Computed values

| formula | symmetry | system | method | remark | result | measured |
|---|---|---|---|---|---|---|
| ordered Sn0.25Si0.75O2 | C2/m, no. 12 | -1% strain applied along the [010] axis | DFT-PBE | - | longest Sn–X distance (X = first-shell neighbor) 2.070 Å; strain averaged over the two transverse directions 0.347 % | - |
| Pb2ZrSnO6 | Pmm2, no. 25 | - | HSE06@PBE | - | calculated band gap 3.4 eV | - |
| Li2AgSn | F-43m, no. 216 | - | DFT-PBEsol | - | DOS within ~0.2 eV of E_F 0.259 states/eV per atom; ⟨v_F⟩ 10.27 10⁵ m/s | - |
| LiCdF3 | Pm-3m, no. 221 | - | DFT-r2SCAN | - | calculated band gap 3.1 eV | - |
| VReS4 | - | atomically thin sheet, uniaxial strain ε_xx = +1.5%, x ∥ shortest lattice vector | DFT-PBE | - | a 3.174 Å; unit cell dimension b 5.415 Å; nearest-neighbor distance averaged over all atoms 2.360 Å; separation of the outermost nuclei along the surface normal 3.047 Å; shortest center-to-vertex distance in the S coordination polyhedron 2.350 Å; longest S–X distance (X = first-shell neighbor) 2.390 Å | - |
| KSbS2 | R-3m, no. 166 | - | HSE06@PBE | - | calculated band gap 1.6 eV | KSbS2 (C2/c): band gap = 1.67 eV (polycrystal, 300 K, database entry flagged as not calculated) |
| ordered InSe0.5S0.5 | R3m, no. 160 | - | PBE+D3(BJ) | - | E_f -0.5 eV atom⁻¹ | - |
| ordered InAl0.5Ga0.5S3 | P1, no. 1 | - | DFT-PBE | doubtful | harmonic average of the effective mass of holes over crystal directions 0.831 m_e | - |
| Co2SiWO7 | Cm | - | PET-OMat-S (machine-learned potential) | - | wavenumber of the lowest-lying optical phonon at the Brillouin zone centre (negative if imaginary) -25.06 cm-1 | - |
| MnTi2O4 spinel | - | - | MS2 | - | magnetization M 0.4 μB/atom | - |
| YSc2InN4 | R3m | -2.4% biaxial strain in the (0001) plane | MACE-MPA-0+D3(BJ) (machine-learned potential) | - | E_strain 19.78 meV/atom; mean in-plane stress (negative in compression) -11.08 GPa | - |
| La3V5SiO14 | P1, no. 1 | - | PBE+U | - | magnetization M 0.4 μB/atom | - |
| InTiCN | P4/mmm, no. 123 | - | SevenNet-0 (machine-learned potential) | doubtful: it relaxed to a cell whose proportions differ from the given one's by over 8% | wavenumber of the lowest-lying optical phonon at the Brillouin zone centre (negative if imaginary) -258.8 cm-1 | - |
| ordered ZnS0.25Se0.25Te0.5 | R3m, no. 160 | - | DFT-PBE | - | harmonic average of the effective mass of holes over crystal directions 0.198 m_e | - |
| ordered W0.4Mo0.6N | P-6m2, no. 187 | - | PET-MAD-S 1.6 (machine-learned potential) | - | atomic volume 10 Å³/atom | - |
| ordered NiGe0.25Si0.75 | R3, no. 146 | - | MACE-MPA-0 (machine-learned potential) | - | atomic volume 12 Å³/atom | - |
| B2NP | Cm, no. 8 | +1.2% strain applied along the [001] axis | PBE+D3(BJ) | - | a 5.734 Å; unit cell dimension b 2.744 Å; cell length c 5.015 Å; theoretical density 2.874 g/cm³; nearest-neighbor distance averaged over all atoms 1.614 Å; shortest center-to-vertex distance in the N coordination polyhedron 1.511 Å | - |
| AgAl | R-3m, no. 166 | - | DFT-PBE | - | DOS within ~0.2 eV of E_F 0.352 states/eV per atom; ⟨v_F⟩ 9.757 10⁵ m/s | - |
| InNa3Se2 | Pmmm | - | DFT-r2SCAN | - | atomic volume 31 Å³/atom | - |
| SnSi7 | R3 | at 6 GPa | DFT-PBEsol | without LO-TO splitting | highest Γ-point phonon frequency 507 cm-1 | - |
| MnFePd3Co3 | P2/m, no. 10 | - | DFT-PBEsol | - | shortest center-to-vertex distance in the Fe coordination polyhedron 2.595 Å; longest Fe–X distance (X = first-shell neighbor) 2.625 Å | - |
| Fe4STe3 | P4mm | - | PBE+D3(BJ) | - | atomic volume 19 Å³/atom | - |
| ReC2 | P63/mmc, no. 194 | - | DFT-r2SCAN | - | atomic volume 10 Å³/atom | - |
| rock-salt titanium nitride | Fm-3m, no. 225 | +1.5% strain applied along the [001] axis | GFN1-xTB (tight binding) | without LO-TO splitting | highest Γ-point phonon frequency 293 cm-1 | - |
| ScBiFe2O6 | R3 | no spin | DFT-r2SCAN | - | DOS within ~0.2 eV of E_F 0.710 states/eV per atom | - |
| CaHfAs2 | R-3m, no. 166 | - | RPBE | - | DOS within ~0.2 eV of E_F 0.151 states/eV per atom; ⟨v_F⟩ 6.243 10⁵ m/s | - |
| SiC (silicon carbide) | P63/mmc, no. 194 | - | optB86b-vdW | doubtful: it includes the strain energy of another functional's geometry | E_f 0.5 eV atom⁻¹ | SiC (3C, F-43m): formation enthalpy = -62.7 kJ/mol (298 K) |
| karrooite (magnesium dititanate) | - | (100) plane strained biaxially by -1% | rigid-ion Morse (force field) | - | atomic volume 12 Å³/atom | unstrained MgTi2O5 (Cmcm): volume = 11.37 Å³/atom (diffraction) |
| ordered W0.25Mo0.75N | C2/m, no. 12 | - | PET-OMat-S (machine-learned potential) | - | E_f -0.4 eV atom⁻¹ | - |
| Fe4N (tetrairon nitride) | R-3m, no. 166 | - | DFT-PBEsol | - | E_f 0.0 eV atom⁻¹ | Fe4N (Pm-3m): formation enthalpy = -10.9 kJ/mol (298 K) |
| ZnSe (zinc selenide) | P4/nmm, no. 129 | (001) plane strained biaxially by -3% | PBE+D3(BJ) | - | wavenumber of the lowest-lying optical phonon at the Brillouin zone centre (negative if imaginary) 84.49 cm-1; average high-frequency dielectric constant 7.466 | unstrained ZnSe (F-43m): electronic permittivity = 5.7 |
| ordered K0.5Li0.5TaS3 | Cmmm, no. 65 | - | DFT-PBEsol | - | DOS within ~0.2 eV of E_F 0.215 states/eV per atom | - |